Calculated properties

When the (110) surface plane of L10 NiPt (d_slab = 11.4 Å) is calculated with GGA-PBEsol, the work function is 5.43 eV.
As measured, PtSn4 (orthorhombic PtSn4, Ccce) has a work function of 4.7 eV (film, (010) face, photoemission secondary electron cut-off). We ran WC on the (001) surface of PtSn4 in Ccce (6.5 Å film) and found that its work function is 4.12 eV.
We ran GGA-PBE on the (100) surface plane of C38-type MnAlGe (d_slab = 5.8 Å) and found that its work function is 4.55 eV.
When a slab cut parallel to the (110) plane of In (approximately 15 Å thick) is calculated with DFT-LDA, the work function is 4.12 eV.
When a 2D form of 1T-TiSSe (layer count 4) is calculated with r²SCAN, the work function is 5.62 eV.
When Br substituting for S (next to 3 Sb) in a sheet of ordered BiSbS1.5Te1.5 (1-in-6 replacement) is calculated with GGA-PBEsol, the work function is 4.48 eV.
When a sheet of FeCl2 in R-3m (3 layers) is calculated with rev-vdW-DF2, the work function is 5.69 eV.
When the (11-20) surface plane of hexagonal ordered Ta0.5Nb0.5C in #187 (d_slab = 7.6 Å) is calculated with GGA-PBEsol, the work function is 3.55 eV.
We ran GGA-PBEsol on the (11-20) surface of CoAl in R-3m (5.4 Å film) and found that its work function is 4.22 eV.
When a slab cut parallel to the (001) plane of AlN (~10 Å thick, outermost Al replaced by B) is calculated with GGA-PBEsol, the work function is 7.12 eV.
When the (100) surface of TaNbN2 in Imm2 (5.9 Å film) is calculated with GGA-PBEsol, the work function is 4.26 eV.
We ran GGA-PBEsol on the (100) surface plane of orthorhombic Ti8CN3 in #65 (d_slab = 7.0 Å) and found that its work function is 3.53 eV.
We ran r²SCAN on the (010) surface of Mo3WSi8 in Immm (7.9 Å film) and found that its work function is 4.57 eV.
Experimentally, Pd (Fm-3m) has a work function of 4.97 eV (after 1000 h outgassing at 900 K, photoelectric). When the (10-10) surface plane of dhcp Pd (d_slab = 9.5 Å) is calculated with r2SCAN+rVV10, the work function is 5.25 eV.
When the (100) surface of HfNi2Si2 in I4/mmm (3.8 Å film) is calculated with GGA-PBE, the work function is 4.43 eV.
We ran GGA-PBEsol on Pb substituting for Ga in a sheet of GaSe (under +2% of biaxial strain in its plane, 1 in 18) and found that its work function is 4.52 eV.
We ran r2SCAN+rVV10 on a 2D form of monoclinic PdTaNbS6 in #8 (1 ML) and found that its work function is 5.62 eV.
When the (001) surface plane of B33 ZrNi (d_slab = 10.0 Å) is calculated with GGA-PBE, the work function is 3.88 eV.
We ran GGA-PBE on the (100) surface plane of tetragonal Zr3Si2 in #127 (d_slab = 10.7 Å) and found that its work function is 3.54 eV.
We ran GGA-PBE on the (110) surface plane of cubic AgSe in #216 (d_slab = 10.5 Å) and found that its work function is 5.79 eV.
We ran r²SCAN on the (001) surface plane of orthorhombic CoWP in #62 (d_slab = 10.0 Å) and found that its work function is 4.32 eV.
When the (100) surface plane of monoclinic GaAl5As6 in #12 (d_slab = 20.0 Å) is calculated with GGA-PBE, the work function is 4.68 eV.
When the (100) surface of Co2C in Pnnm (6.5 Å film) is calculated with WC, the work function is 4.45 eV.
When the (111) surface plane of cubic Zr3Al in #221 (d_slab = 7.6 Å) is calculated with GGA-PBEsol, the work function is 4.09 eV.
We ran GGA-PBE on the (11-20) surface plane of AlB2-type MgB2 in #191 (d_slab = 7.7 Å) and found that its work function is 4.41 eV.
We ran GGA-PBEsol on the (100) surface plane of beta-SrSi2 in #141 (d_slab = 4.4 Å) and found that its work function is 2.92 eV.
When the (110) surface plane of orthorhombic AuIn4 in #68 (d_slab = 5.7 Å) is calculated with GGA-PBEsol, the work function is 4.02 eV.
When the (001) surface plane of monoclinic CuP2 in #14 (d_slab = 3.5 Å) is calculated with GGA-PBE, the work function is 4.93 eV.
We ran GGA-PBE on the (001) surface plane of E-phase TiNiSi (d_slab = 10.5 Å) and found that its work function is 3.90 eV.
We ran GGA-PBE on P substituting for Te (site 1 of 5) in a sheet of BiSb3SeTe5 (doped with 20% phosphorus) (remark: doubtful) and found that its work function is 5.11 eV.
When the (10-10) surface of ZrMoP in P-62m (6.0 Å film) is calculated with GGA-PBE, the work function is 3.38 eV.
When Zn substituting for Bi in a sheet of Bi2Te3 (doped with 7.14% zinc) is calculated with PBEsol+D3(BJ) (remark: doubtful), the work function is 5.32 eV.